DFT results

compound	symmetry	system	theory	remark	net magnetization [μ_B/atom]	experimental value
Ir<sub>2</sub>Co	#12	-	r²SCAN+rVV10	-	0.8	-
BaMnAs2O8	C2/m	(100) surface, 12.1 Å film	r²SCAN+rVV10	not the ground state	0.1	-
VCrIrSi	F-43m	(110) surface, 8.2 Å film	PBEsol	-	0.2	-
FeIr<sub>4</sub>Zn	-	(110) thin film, approximately 8 Å thick, with Mn on the outermost Fe sites	LDA	-	0.4	-
Fe<sub>3</sub>Pt<sub>2</sub>	-	(001) thin film, thickness ≈ 9 Å, indexed as {100} in the underlying cubic cell	PBEsol	-	1.9	-
gadolinium niobate (GdNbO<sub>4</sub>)	#13	-	mTASK	-	1.2	-
vanadium(III) oxyfluoride (VOF)	#92	(001)-oriented surface, thickness t = 9.1 Å	HSE12	-	0.7	-
HfCrAl4	Pmma	(001) surface, 19.7 Å film	BEEF-vdW	-	0.3	-
MgLa<sub>2</sub>FeSeS<sub>5</sub>	#1	-	HSE06	-	0.2	-
Ba<sub>2</sub>CoB<sub>2</sub>O<sub>6</sub>	#12	-	TASK	not the ground state	0.3	-
Mn<sub>3</sub>Ir	#225	-	PBEsol	doubtful	1.5	-
UCrO<sub>4</sub>(001) slab	#14	thickness t = 8.0 Å	HSE06	-	0.7	-
Co<sub>2</sub>AgCu(100) slab	#139	thickness t = 7.1 Å	vdW-DF	-	0.9	-
Mn<sub>2</sub>FePdCoNi	#107	-	PBEsol	-	2.1	-
PdNi4	-	(110) film, about 8 Å thick ({210} on the underlying cubic axes), with Pt for the outermost Ni	PBEsol	-	0.6	-
CsCrVCl<sub>6</sub>(11-20) slab	#149	thickness t = 12.4 Å	PBEsol	-	0.7	-
TiCoAl	I4mm	(100) surface, 5.6 Å film	HISS	-	0.7	-
GdPdSb	-	(10-10) thin film, approximately 8 Å thick, with Pt on the outermost Pd sites	PBEsol	-	2.4	-
CuCoCl<sub>3</sub>Br	#1	-	LDA	-	0.7	-
L12 MnNi<sub>3</sub>(311) slab	-	thickness t = 6.3 Å	r²SCAN	-	1.5	-
La<sub>3</sub>Fe<sub>2</sub>N<sub>3</sub>P<sub>2</sub>(100) slab	#139	thickness t = 5.6 Å	HSE06	-	0.5	-
Co<sub>4</sub>Ni	#12	-	MS0	-	1.6	-
FeRh<sub>2</sub>In(110) slab	#225	thickness t = 4.4 Å	r²SCAN	-	1.1	-
ZrCoPt<sub>2</sub>(100) slab	#139	thickness t = 5.8 Å	PBEsol	-	0.3	-
ScZr<sub>2</sub>Co	-	(100) thin film, ~9 Å thick, indexed on the ordered crystal's axes, outermost Co replaced by Fe	HSE06	-	0.1	-
AmCl3	P63/m	(0001) surface, 4.1 Å film	LDA+U	-	1.5	-
Ni<sub>2</sub>Cu<sub>3</sub>Ag<sub>3</sub>Al<sub>2</sub>	#6	-	PBEsol	-	0.0	-
Nb2TiVS5O3	Cm	-	AM05	-	0.2	-
rocksalt plutonium monoantimonide(001) slab	-	thickness t = 6.2 Å	PBEsol	-	2.5	-
CdCo<sub>2</sub>F<sub>6</sub>(11-20) slab	#162	thickness t = 10.3 Å	BLYP	-	0.7	-
UPS	#129	-	PBEsol	-	0.6	saturation moment per atom 0.3433 μB (single crystal, 20 K, vibrating-sample magnetometry)
Ca3FeN3	Cmcm	(110) surface, 12.8 Å film	vdW-DF-cx	-	0.4	-